DFT results

PbSiO3 (Pm-3m) | DFT (LDA) | calculated Eg (direct): 3.046 eV
CaHgOS (P6₃mc, hexagonal), (0001) plane strained biaxially by +1.6% | GW (G₀W₀@PBE) | calculated Eg (direct): 1.555 eV
H₂HgSiO₄ (Pmc2₁, orthorhombic) | HSE06@PBE | calculated Eg (direct): 2.319 eV
ordered In₀.₂₅Ga₀.₅Al₀.₂₅Sb (Pmm2, orthorhombic) | hybrid DFT (HSE06) | calculated Eg (direct): 0.739 eV
ordered Mg₀.₂₅Cd₀.₂₅Zn₀.₅Te (Pm, monoclinic) | SCAN | calculated Eg (direct): 1.489 eV
BN (Fmm2, orthorhombic), uniaxial strain ∥ [001]: -1% | HSE06@PBE | calculated Eg (direct): 5.952 eV; vs experiment: BN (hexagonal layered, P63/mmc): smallest direct gap = 6.36 eV (film, 300 K, photocurrent excitation spectroscopy)
ordered ZnS₀.₅Se₀.₅ (Pmn2₁, orthorhombic), (010) plane strained biaxially by -0.8% | DFT (r2SCAN) | calculated Eg (direct): 2.170 eV
TaNbO₅ (C2/m, monoclinic), uniaxial strain ∥ [010]: -3.6% | HSE06@PBE | calculated Eg (direct): 4.355 eV
Ge3Si (P3m1) | PBE0 | calculated Eg (direct): 1.242 eV
GaB₂N₂P (P3m1, trigonal), at 10 gigapascals | HSE06@PBE | calculated Eg (direct): 2.468 eV
MgCd₂Zn₃Se₆ (P31m, trigonal), uniaxial strain ∥ [1-100]: +2.4% | HSE06@PBE | calculated Eg (direct): 2.109 eV
Sb2S3 (R-3m) | PBE0 | calculated Eg (direct): 1.071 eV; vs experiment: Sb2S3 (Pnma): smallest direct gap = 1.72 eV (single crystal, direct, optical absorption)
Sc₃GaO₆ (R3, rhombohedral), in the In₃GaO₆ lattice | DFT (r2SCAN) | calculated Eg (direct): 4.430 eV
YInSi₂O₇ (C2, monoclinic), uniaxial strain ∥ [001]: -3% | HSE06@PBE | calculated Eg (direct): 5.217 eV
SiO₂ (P6₃22, hexagonal), (10-10) plane strained biaxially by +2.4% | HSE06@PBE | calculated Eg (direct): 7.145 eV; vs experiment: unstrained SiO2 (P42/mnm): optical gap = 8.75 eV (single crystal, 290 K, optical absorption threshold)
CsCl-type CsI | GW (G₀W₀@PBE) | calculated Eg (direct): 5.583 eV; vs experiment: band gap = 6.1 eV (CsCl type)
4H-ZnS, (10-10) plane strained biaxially by +0.8% | DFT (PBE) | calculated Eg (direct): 2.179 eV; vs experiment: unstrained ZnS (4H, P63mc): band gap = 3.85 eV
GeBi2STe3, sheet, +1.5% uniaxial strain in its plane, at right angles to a shortest lattice vector | hybrid DFT (HSE06) | calculated Eg (direct): 0.651 eV
NaZnCO3F (P-6m2), at 4 GPa | GW (G₀W₀@PBE) | calculated Eg (direct): 4.833 eV
TaVO₅ (P2₁/m, monoclinic) | DFT (PBE) | calculated Eg (direct): 1.733 eV
Pb₂O₃ (Cmcm, orthorhombic), uniaxial strain ∥ [100]: -2% | DFT (PBEsol) | calculated Eg (direct): 1.213 eV
ordered Ga₀.₂₅Al₀.₇₅P₀.₅As₀.₅ (Pm, monoclinic), uniaxial strain ∥ [001]: +2.4% | LDA (VWN) | calculated Eg (direct): 1.034 eV
MgH4O2Cl2 (C2/m) | hybrid DFT (HSE06) | calculated Eg (direct): 6.908 eV
Ta2O5 (I4/mmm) | WC | calculated Eg (direct): 1.670 eV; vs experiment: Ta2O5 (Amm2): band gap = 4.0 eV (powder, diffuse reflectance)